HSE gives K2Mg2Te3 (Cmme) a calculated E_gap of 2.86 eV. r²SCAN gives TaFeGe (F-43m) a calculated E_gap of 0.00 eV. HSE gives YInS2 (P63/mmc) a calculated E_gap of 1.45 eV. r2SCANh predicts that Bi4O7 (Cmcm) has a calculated E_gap of 1.61 eV. In experiments on Bi4O7 (P-1), the band gap is 1.82 eV (powder, UV-vis diffuse reflectance).